Simulation summary

Cd₅BeS₃Te₃ in Cm (under biaxial strain of -3.6% in the (001) plane, other dimensions fixed) was studied in TASK, where its calculated smallest direct gap equals 2.150 eV.
Mn₃Co₂PtNi₂ in Fmm2 (-2.4% biaxial strain parallel to (001)) was studied in PBEsol (remark: doubtful), where its lattice constant a equals 6.881 Å, its lattice parameter b equals 6.952 Å, its unit cell dimension c equals 7.464 Å, its D_calc equals 11.07 g/cc, its average nearest-neighbor distance equals 2.433 Å and its shortest Pt–X distance (X in the first shell) equals 2.445 Å.
Within r2SCAN, CoNi in Pmma (P = 10 GPa) is found to have an average DOS within approximately ±0.2 eV of the Fermi level of 0.641 states/eV per atom, a mean Fermi speed of 3.885 10⁵ m/s, a spin polarisation near the Fermi level of -60.19 %, a highest spin moment of any atom of 1.991 Bohr magnetons and an orbital moment m_orb of the most strongly magnetic element of 0.072 Bohr magnetons. In the lab, CoNi (alloy, Fm-3m) at ambient pressure shows an ordered moment of 1.8 μB (for Co, neutron diffuse scattering).
Within PET-OMAD-S (machine-learned potential), Sr₂Mg₂SiGe in P4mm is found to have a volume per atom of 25.3 A^3/atom.
Hf2VS6 in R-3 (-3% biaxial strain in the (0001) plane) was studied in PBEsol+DMFT, where its highest long-lived on-site d-electron moment in the paramagnetic (PM) phase equals 0.937 Bohr magnetons, its largest instantaneous d-shell moment m_inst equals 1.899 Bohr magnetons and its QP mass enhancement equals 1.758.
Within revTPSS, RuZrNbN2 in R3m (remark: doubtful: it includes the strain energy of another functional's geometry) is found to have an E_f of -0.78 eV atom⁻¹.
Within HISS, TaNbWMo in F4̄3m (+1.5% strain applied along the [001] axis) is found to have an average DOS within approximately ±0.2 eV of the Fermi level of 0.636 states/eV per atom, a mean Fermi speed of 7.424 10⁵ m/s, an energy relative to the unstrained structure of 1.389 meV per atom and a uniaxial stress (tension positive) of 2.693 GPa.
Within HSE06+D3(BJ), MnO₄ in P2/m (collinear AFM, moments changing sign from one (100) plane to the next) is found to have a magnetic moment per atom of 0.00 μB/atom.
HfTiCu in P4/nmm (-0.75% biaxial strain parallel to (110)) was studied in r2SCAN, where its volume per atom equals 16.7 A^3/atom.
Within r2SCAN, YNiCuZn in R3m (-2% strain applied along the [112̄0] axis) is found to have a volume per atom of 16.8 A^3/atom.
Within rVV10, C₅H₆N₂O₅ in P1̄ (-2.4% biaxial strain parallel to (001)) is found to have a calculated smallest direct gap of 2.535 eV.
Li₃CuCl₄ in R3m was studied in r2SCAN, where its E_f equals -1.69 eV atom⁻¹.
Within rSCAN, ZrSn₃S₇Te in P3m1 (+1.6% strain applied along the [11̄00] axis) is found to have an average DOS within approximately ±0.4 eV of the Fermi level of 0.159 states/eV per atom.
Within r2SCAN, SrPbMgH₆ in P3m1 (applied [0001]–[11̄00] shear of +3.6%) is found to have a calculated smallest direct gap of 2.579 eV.
Within PBEsol+DMFT, Zr₃NbN in Pm3̄m is found to have a highest long-lived on-site d-electron moment in the paramagnetic (PM) phase of 0.140 Bohr magnetons, a largest instantaneous d-shell moment m_inst of 1.797 Bohr magnetons and a QP mass enhancement of 1.064.
PtPd2Al in Fmmm (-1% uniaxial strain along [100]) was studied in PBEsol, where its average DOS within approximately ±0.2 eV of the Fermi level equals 0.588 states/eV per atom, its energy relative to the unstrained structure equals 0.183 meV per atom and its uniaxial stress (tension positive) equals -0.322 GPa.